Calculated properties

Formula; Space group; System; Functional; Remark; Computed band gap [eV]; expt.
VNi; Amm2; -; DFT (r2SCAN); -; 0.00; -
Sb3S3O2; I4/mmm; -3% biaxial strain in the (001) plane; r²SCAN+D3(BJ); -; 0.00; -
C18H14O2Te2; P-1; -; rVV10; -; 0.75; -
Hf-Fe-Pd compound HfFe2Pd9; #123; under biaxial strain of -1% in the (110) plane; HSE12s; -; 0.00; -
Au-Cu compound Au3Cu2; #166; cell parameters taken from Pd3Cu2; hybrid DFT (HSE06); -; 0.00; -
Y-Pd-Zn-Ga compound Y4Pd2ZnGa; #166; -; HSEsol; -; 0.00; -
Ti3GeN2; #194; -; WC; -; 0.00; -
Si2Te3; P-31m; +0.75% shear strain between [1-100] and [11-20]; rev-vdW-DF2; -; 0.00; unstrained Si2Te3 (hexagonal, P-31c): band gap = 1.89 eV
As3N5; #15; cell parameters taken from P3N5; DFT (r2SCAN); -; 3.07; -
ScInSeTe2; R3m; -; HSE06+D3(BJ); -; 0.79; -
Nb-Co-Ti compound NbCo4Ti5; #123; -; DFT (r2SCAN); -; 0.00; -
wurtz-stannite Cu2CdSiS4; -; under biaxial strain of +1.5% in the (010) plane; hybrid DFT (HSE06); -; 2.25; unstrained Cu2CdSiS4 (wurtz-stannite, Pmn21): band gap = 2.45 eV (300 K, indirect)
calcium indium fluoride (CaInF6); #225; -; DFT (r2SCAN); -; 0.00; -
HfZr2S3Se3; #8; -; HLE16; -; 1.02; -
beryllium cadmium zinc selenide (BeCdZnSe3); #44; [010] axis strained uniaxially by -1.2%; hybrid DFT (HSE06); -; 2.38; -
ilmenite LiNbO3; -; [1-100] axis strained uniaxially by +2.25%; mBEEF; -; 4.39; unstrained LiNbO3 (R3c): band gap = 4.0 eV (approximate)
SnGe4Si7; #8; under biaxial strain of -1% in the (010) plane; HSE06@PBE; -; 0.59; -
copper rhodium telluride (CuRh2Te4); #227; -; SCAN; -; 0.00; -
niobium germanide (NbGe); #71; [100] axis strained uniaxially by +0.75%; BEEF-vdW; -; 0.00; -
BaSnF6; Fm-3m; +0.8% biaxial strain in the (111) plane; GW (G₀W₀@r²SCAN); -; 10.43; -
Y-Ni-Zn-Al compound Y3NiZn2Al3; #189; [0001] axis strained uniaxially by +1%; hybrid DFT (HSE06); -; 0.00; -
CsAlAsH; #156; under biaxial strain of +2.4% in the (0001) plane; GW (G₀W₀@PBE); -; 2.35; -
Au2GeSe3; #36; under biaxial strain of -1.5% in the (100) plane; HSE06+D3(BJ); -; 1.53; -
tin lead sulfide (SnPb4S5); #166; -; DFT (PBEsol); -; 0.00; Pb0.8Sn0.2S (alloy, Pnma): band gap = 1.22 eV (295 K, diffuse reflectance)
W4Ru2CoCu; Amm2; -2% uniaxial strain along [001]; DFT (r2SCAN); -; 0.00; -
PbFI; -; sheet, -1% uniaxial strain in its plane, at right angles to a shortest lattice vector; DFT (PBEsol); -; 2.24; -
Mo3S4Se2; Cm; +3% biaxial strain in the (001) plane, other dimensions held; HSE06+D3; -; 1.27; -
Zr-Ta-Ti-Sn compound ZrTa2Ti3Sn3; #38; cell parameters taken from Hf2ZrTi3Sn3; hybrid DFT (HSE06); -; 0.00; -
manganese nitride (MnN); #139; under biaxial strain of -2% in the (100) plane; PBEsol+DMFT; -; 0.00; -
KNaBeGeCl6; #146; +2% biaxial strain in (0001), no Poisson relaxation; DD-r²SCANH; -; 7.22; -
strontium vanadium manganese phosphide (SrVMnP2); #119; -; DFT (PBEsol); doubtful; 0.00; -
Cr-Mo-Fe compound Cr5Mo4Fe; #123; -; DFT (r2SCAN); doubtful; 0.00; -